Computed values

Task: estimate the r²SCAN result for the (10-10) surface of Zr6GeSb2 [P-62m] (13.0 Å film).
Answer: work function 3.74 eV

Task: estimate the PBEsol result for Na3AgTe4O14 [C2/m].
Answer: calculated band gap 0.00 eV

Q: What does r2SCAN+rVV10 give for Sb substituting for As (next to 2 Si) in Ba3Si2As4 [C2/c] (1 in 16) (remark: doubtful: it includes the strain energy of another functional's geometry)?
A: The substitution energy is 0.63 eV.

Task: estimate the N12 result for Ti4Ag3Au3 [Cmmm] (remark: doubtful: it includes the strain energy of another functional's geometry).
Answer: energy of mixing from Ti2Au3 and Ti2Ag3 in the I4/mmm structure -23.18 meV/atom

Task: estimate the mBEEF result for a neutral S vacancy (site 1 of 2) in La8P4S3 [C2/m] (30-atom cell, from the pure elements) (remark: doubtful: it includes the strain energy of another functional's geometry).
Answer: formation energy 5.17 eV

Task: estimate the LDA result for a neutral vacant Fe site (VFe) in FeCo4Al3 [#123] (32-atom cell, μi = μi(pure element)) (remark: doubtful: it includes the strain energy of another functional's geometry).
Answer: formation energy 2.41 eV

Q: What does rMGGAC give for Ni-site Au (AuNi) (next to 4 C) in CsNiC2N2Cl [#139] (site fraction 1/4) (remark: doubtful)?
A: The net spin moment of the cell is 3 μB.

Task: estimate the r²SCAN result for Fe2Ga2S5 [#194] (remark: not the ground state).
Answer: magnetic moment 0.89 μB/atom

Q: What does r²SCAN give for a Sc3Cu4Si2(10-10) slab [#189] (thickness t = 5.5 Å)?
A: The work function is 3.46 eV.

Q: What does mBEEF give for a LaNiGe(100) slab [#129] (thickness t = 10.5 Å) (remark: doubtful: it includes the strain energy of another functional's geometry)?
A: The surface energy is 1.01 J/m2.

Task: estimate the r²SCAN result for Hf-site In (InHf) (8-fold site) in Hf5Ge3 [#193] (site fraction 1/20).
Answer: substitution energy 2.24 eV

Task: estimate the r²SCAN result for Ga-site Al (AlGa) (site 2 of 3) in Mg2NiGa8 [#65] (site fraction 1/24).
Answer: density of states within about 0.4 eV of the Fermi level 0.333 states/eV per atom

Q: What does PET-OMat-S (machine-learned potential) give for Fe3Al (triiron aluminide) [#194]?
A: The formation energy is -0.18 eV/atom.
Experimentally, Fe3Al (Fm-3m) has a formation enthalpy of -78 kJ/mol, or -0.202 eV/atom (assessed experimental data).

Task: estimate the MS1 result for a (001)-cut slab of PtCu2 (with a thickness of about 11 Å).
Answer: density of states within about 0.2 eV of the Fermi level 0.485 states/eV per atom

Task: estimate the PBEsol result for the (010) surface of Rb2ZnGe [Cmcm] (19.6 Å film).
Answer: surface energy 0.43 J/m2

Task: estimate the LDA result for PtNiAl2 [#225].
Answer: density of states within about 0.2 eV of the Fermi level 0.386 states/eV per atom and mean Fermi velocity 8.027 10⁵ m/s